Simulation summary

trigonal PbSnMoO6 (#149) was studied in r2SCAN (remark: doubtful), where its electron band mass equals 0.72 mₑ.

Pt3NiCu8 (Pmmm) (-0.75% uniaxial strain along [100]) was studied in EAM (force field), where its elastic strain energy equals 0.158 meV atom⁻¹ and its axial stress under uniaxial loading (tensile positive) equals -0.574 GPa.

Within r2SCAN, trigonal CSi3 (#156) (+1% biaxial strain in the (0001) plane) is found to have a volume of 15.0 Å^3/atom.

Within PET-OMat-S (machine-learned potential), orthorhombic IrMoO5 (#38) (remark: without LO-TO splitting) is found to have a highest phonon wavenumber at q = 0 (without LO–TO splitting) of 826 cm^-1.

Within LDA, hexagonal MnPtGa (#194) (-1.6% biaxial strain in the (0001) plane) is found to have an electronic DOS in a window of about ±0.2 eV centered on the Fermi energy of 0.532 states/eV per atom, a spin polarization near the Fermi level of -36.95 %, a maximum local spin moment of 2.927 μ_B, an elastic strain energy of 9.701 meV atom⁻¹ and an average in-plane stress (tensile positive) of -7.255 GPa.

rhombohedral ordered Cd0.5Zn0.5Te (#160) (-2% biaxial strain in the (0001) plane) was studied in PBE, where its electron band mass equals 0.07 mₑ.

Within PBE, MnP-type palladium monosilicide (#62) (-0.75% biaxial strain in the (001) plane) is found to have a volume of 14.9 Å^3/atom. In experiments on unstrained PdSi (Pnma), the volume is 14.65 Å³/atom (diffraction).

BiSbTe3 (C2/m) was studied in LDA (remark: doubtful: it includes the strain energy of another functional's geometry), where its enthalpy of formation equals -0.11 eV per atom.

Within PBEsol, monoclinic ordered Ga2Sb0.5P1.5As (#8) is found to have a minimum first-shell coordination distance d_min of Ga of 2.347 Å and a distance from Ga to its farthest first-shell neighbor of 2.487 Å.

trigonal ordered In0.5Ga0.5N (#156) was studied in r2SCAN+rVV10, where its wavenumber of the lowest-lying optical phonon at the Brillouin zone centre (negative if imaginary) equals 108.1 cm^-1.

AlGa2N3 (P3m1) was studied in PBE, where its ρ equals 5.066 g/cm^3, its mean nearest-neighbour distance equals 1.934 Å, its lattice parameter a equals 3.187 Å, its c equals 15.53 Å and its ⟨d_NN⟩ (Al site, 4-fold coordination) equals 1.922 Å.

hexagonal LuGaO3 (#194) (-1.2% uniaxial strain along [1-100]) was studied in MACE-MPA-0+D3(BJ) (machine-learned potential), where its elastic strain energy equals 0.878 meV atom⁻¹ and its axial stress under uniaxial loading (tensile positive) equals -1.942 GPa.

orthorhombic SrZrO3 (strontium zirconate) (#74) was studied in MACE-MPA-0 (machine-learned potential), where its relative total energy (Pm-3m phase taken as zero) equals -50.09 meV atom⁻¹.

cubic Sc6Al2CN (#225) was studied in PBE, where its ρ equals 3.272 g/cm^3, its mean nearest-neighbour distance equals 2.411 Å, its lattice parameter a equals 8.921 Å and its ⟨d_NN⟩ (Al site, 12-fold coordination) equals 3.154 Å.

Within r2SCAN, cubic CsCdBr3 (cesium cadmium bromide) (#221) (on the lattice of CsPbBr3) is found to have an electron band mass of 0.17 mₑ.

hexagonal ThCo2 (#191) was studied in r2SCAN, where its volume equals 17.6 Å^3/atom.

Within r2SCAN, monoclinic ordered Hf0.5Ti0.5O2 (#11) is found to have a directionally averaged hole effective mass (harmonic mean) of 1.802 mₑ.

trigonal ordered MoS1.25Se0.25Te0.5 (#156) (at 4 GPa) was studied in PBE+D3(BJ) (remark: doubtful), where its electronic DOS in a window of about ±0.4 eV centered on the Fermi energy equals 0.115 states/eV per atom.

Within HSE06@PBE, rhombohedral ordered Al0.75Ga0.25H3 (#166) is found to have a calculated energy gap of 3.14 eV.

tetragonal YBiAl2O6 (#121) was studied in PBE (remark: doubtful), where its directionally averaged hole effective mass (harmonic mean) equals 1.553 mₑ.

trigonal Cu2CdSnO4 (#164) (+0.75% biaxial strain in the (0001) plane) was studied in PW91, where its calculated energy gap equals 0.00 eV.

Within HSEsol, Ni3SO6 (R3) (remark: not the ground state) is found to have a total magnetic moment per atom of 0.60 μB/atom.

Within PBE, MoVC2 (Pmma) (+1% biaxial strain in the (010) plane) is found to have a volume of 10.1 Å^3/atom.

Within PBE, tetragonal Pt5InP (#123) (-0.5% biaxial strain in the (110) plane) is found to have an electronic DOS in a window of about ±0.2 eV centered on the Fermi energy of 0.188 states/eV per atom, an elastic strain energy of 0.978 meV atom⁻¹ and an average in-plane stress (tensile positive) of -1.924 GPa.

KB3C5 (Amm2) was studied in SevenNet-l3i5 (machine-learned potential), where its enthalpy of formation equals 0.07 eV per atom.

hexagonal WN (tungsten mononitride) (#194) was studied in PET-OMat-S (machine-learned potential), where its compression modulus equals 382 GPa. As measured, WN (P-6m2) has a bulk modulus of 342 GPa (powder, hydrostatic volume compression).

Within PBEsol, Sc4GaN5 (I4/mmm) is found to have a volume of 10.9 Å^3/atom.

Within SCAN, trigonal IrCu2 (#164) (-3% biaxial strain in the (0001) plane) is found to have an electronic DOS in a window of about ±0.2 eV centered on the Fermi energy of 0.578 states/eV per atom.

Within PBE, rhombohedral Al3V3N8 (#166) (-3% biaxial strain in the (0001) plane) is found to have an out-of-plane strain ε_⊥ for the (0001) orientation of 2.571 %.

Within vdW-DF2, L12 PtCu3 is found to have an enthalpy of formation of -0.15 eV per atom. In the lab, it shows a formation enthalpy of -43.2 kJ/mol.

TaSi4C5 (P3m1) (-0.75% biaxial strain in the (0001) plane) was studied in GFN1-xTB (tight binding), where its volume equals 11.7 Å^3/atom.

Within HSE06@PBE, a 2D sheet of ordered In0.5Ga0.5Se (on the lattice of InGaS2) (remark: doubtful) is found to have a CBM depth below vacuum of 3.72 eV.